DFT results

| formula | symmetry | system | experiment | theory | remark | result |
|---|---|---|---|---|---|---|
| NbMo3S8 | P-6m2 | - | - | PBE+D3(BJ) | - | unit cell dimension a 3.186 angstrom; lattice constant c 23.98 angstrom; calculated density 5.022 g/cm3; mean nearest-neighbour distance 2.415 angstrom; minimum distance from Nb to its nearest neighbors 2.441 angstrom; longest Nb bond length in the first coordination shell 2.441 angstrom |
| MnFe2Ni3 | C2/m | ε_biax = -1% in the (100) plane | - | DFT-PBEsol | - | unit cell dimension a 10.59 angstrom; length of lattice vector b 3.463 angstrom; lattice constant c 7.804 angstrom; calculated density 8.867 g/cm3; mean nearest-neighbour distance 2.444 angstrom; minimum distance from Fe to its nearest neighbors 2.421 angstrom |
| ScCrSi | Amm2 | - | - | DFT-PBE | - | unit cell dimension a 3.719 angstrom; length of lattice vector b 11.72 angstrom; lattice constant c 6.750 angstrom |
| alpha-WP2 | - | - | a = 8.49, b = 3.162, c = 7.456 Å (alpha, monoclinic OsGe2-type, single crystal, single-crystal X-ray diffraction, on the paper's own axes), density 9.3 g/cm³ (α) | DFT (r2SCAN) | - | unit cell dimension a 8.482 angstrom; length of lattice vector b 3.192 angstrom; lattice constant c 7.475 angstrom; calculated density 9.249 g/cm3; mean nearest-neighbour distance 2.384 angstrom; β angle of the conventional unit cell 119.3 deg |
| ordered Ta0.5Nb0.5Ru | I4/mmm | - | - | DFT-PBE | - | unit cell dimension a 4.326 angstrom; lattice constant c 6.827 angstrom; calculated density 12.37 g/cm3; mean nearest-neighbour distance 2.755 angstrom; minimum distance from Nb to its nearest neighbors 2.755 angstrom; longest Nb bond length in the first coordination shell 3.414 angstrom |
| LaAgW2O8 | C2/m | -3% biaxial strain in the (001) plane | - | DFT-PBEsol | - | unit cell dimension a 9.989 angstrom; length of lattice vector b 10.80 angstrom; lattice constant c 7.347 angstrom; calculated density 7.759 g/cm3; mean nearest-neighbour distance 1.927 angstrom; minimum distance from O to its nearest neighbors 1.779 angstrom |
| ordered Al0.75In0.25N | Pm-3m | - | - | DFT (LDA) | - | unit cell dimension a 4.224 angstrom; calculated density 5.548 g/cm3; mean nearest-neighbour distance 2.112 angstrom; minimum distance from Al to its nearest neighbors 2.112 angstrom; longest Al bond length in the first coordination shell 2.112 angstrom |
| HfWO4 | P21 | +3% biaxial strain in the (001) plane | - | DFT-PBE | - | unit cell dimension a 5.231 angstrom; length of lattice vector b 5.193 angstrom; lattice constant c 5.182 angstrom; calculated density 10.31 g/cm3; mean nearest-neighbour distance 2.079 angstrom; minimum distance from Hf to its nearest neighbors 2.085 angstrom |
| BiO2 | P42/mnm | - | - | DFT (r2SCAN) | - | unit cell dimension a 5.111 angstrom; lattice constant c 3.540 angstrom; calculated density 8.657 g/cm3; mean nearest-neighbour distance 2.223 angstrom; minimum distance from Bi to its nearest neighbors 2.223 angstrom; longest Bi bond length in the first coordination shell 2.251 angstrom |
| RhTe2 | Pnnm | +1% uniaxial strain along [010] | unstrained RhTe2 (pyrite, Pa-3): density 8.84 g/cm³ (polycrystal) | DFT-PBEsol | - | unit cell dimension a 5.369 angstrom; length of lattice vector b 6.465 angstrom; lattice constant c 4.064 angstrom; calculated density 8.429 g/cm3; mean nearest-neighbour distance 2.651 angstrom; minimum distance from Te to its nearest neighbors 2.651 angstrom |
| Ge2SbAsTe5 | P3m1 | - | - | rev-vdW-DF2 | - | unit cell dimension a 4.212 angstrom; lattice constant c 16.88 angstrom; calculated density 6.275 g/cm3; mean nearest-neighbour distance 2.958 angstrom |
| TiCo | Pm-3m | - | a = 2.991 Å (bcc, X-ray diffraction) | DFT-PBEsol | not the ground state | unit cell dimension a 2.937 angstrom; calculated density 7.002 g/cm3; mean nearest-neighbour distance 2.543 angstrom; minimum distance from Ti to its nearest neighbors 2.543 angstrom; longest Ti bond length in the first coordination shell 2.543 angstrom |
| Li4Cd2SnGeS8 | Pm | - | - | DFT (r2SCAN) | - | unit cell dimension a 6.467 angstrom; length of lattice vector b 7.887 angstrom; lattice constant c 6.924 angstrom; calculated density 3.293 g/cm3; mean nearest-neighbour distance 2.363 angstrom; β angle of the conventional unit cell 90.25 deg |
| Cr8Fe15C6 | Fm-3m | - | - | DFT-PBE | - | unit cell dimension a 10.46 angstrom |
| Nb2O5 | P21/m | - | Nb2O5 (monoclinic): density 4.6 g/cm³ | PBE+D3(BJ) | - | unit cell dimension a 6.687 angstrom; length of lattice vector b 3.806 angstrom; lattice constant c 7.047 angstrom; calculated density 4.922 g/cm3; mean nearest-neighbour distance 1.844 angstrom; β angle of the conventional unit cell 90.04 deg |
| BaMn4O6 | P-4m2 | - | - | PBE+U | - | unit cell dimension a 4.113 angstrom; lattice constant c 16.21 angstrom |
| AuInSn3 | Cc | -1% strain applied along the [001] axis | - | DFT (r2SCAN) | - | unit cell dimension a 11.74 angstrom; length of lattice vector b 6.566 angstrom; lattice constant c 6.526 angstrom; calculated density 8.816 g/cm3; mean nearest-neighbour distance 2.872 angstrom; minimum distance from Sn to its nearest neighbors 2.856 angstrom |
| ZrTa2W3C6 | Cm | - | - | DFT-PBE | - | unit cell dimension a 16.38 angstrom; length of lattice vector b 3.146 angstrom; lattice constant c 5.479 angstrom; calculated density 13.39 g/cm3; mean nearest-neighbour distance 2.170 angstrom; β angle of the conventional unit cell 109.0 deg |
| ordered NbSe1.5Te0.5 | P3m1 | - | - | PBE+D3(BJ) | - | unit cell dimension a 3.472 angstrom; lattice constant c 12.46 angstrom; calculated density 7.023 g/cm3; mean nearest-neighbour distance 2.625 angstrom; minimum distance from Nb to its nearest neighbors 2.581 angstrom; longest Nb bond length in the first coordination shell 2.789 angstrom |
| fluorite-type LaH2 | Fm-3m | - | a = 5.663 Å (cubic, 0 K), density 5.14 g/cm³ (fcc) | DFT-PBE | - | unit cell dimension a 5.660 angstrom; calculated density 5.163 g/cm3; mean nearest-neighbour distance 2.451 angstrom |
| Sm2CrGa8 | P4/mmm | - | - | DFT-PBE | - | unit cell dimension a 4.331 angstrom; lattice constant c 11.49 angstrom |
| FePS3 | C2/m | ε_biax = +2.4% in the (001) plane | FePS3 (monoclinic C2/m layered): a = 5.947, b = 10.3, c = 6.722 Å (diffraction, on the paper's own axes); unstrained FePS3 (C2/m): density 3.1 g/cm³ (X-ray density, X-ray diffraction) | rev-vdW-DF2 | not the ground state | unit cell dimension a 5.993 angstrom; length of lattice vector b 10.55 angstrom; lattice constant c 6.479 angstrom; calculated density 3.119 g/cm3; mean nearest-neighbour distance 2.136 angstrom; minimum distance from S to its nearest neighbors 2.048 angstrom |
| Pb2SiC | Pmm2 | -2.4% strain applied along the [001] axis | - | rev-vdW-DF2 | - | unit cell dimension a 3.180 angstrom; length of lattice vector b 3.609 angstrom; lattice constant c 8.091 angstrom; calculated density 8.128 g/cm3; mean nearest-neighbour distance 2.242 angstrom; minimum distance from Pb to its nearest neighbors 2.423 angstrom |
| CuGaW2O8 | C2/c | ε_biax = -2% in the (100) plane | - | DFT (r2SCAN) | - | unit cell dimension a 9.415 angstrom; length of lattice vector b 11.14 angstrom; lattice constant c 4.837 angstrom; calculated density 8.232 g/cm3; mean nearest-neighbour distance 1.877 angstrom; minimum distance from W to its nearest neighbors 1.810 angstrom |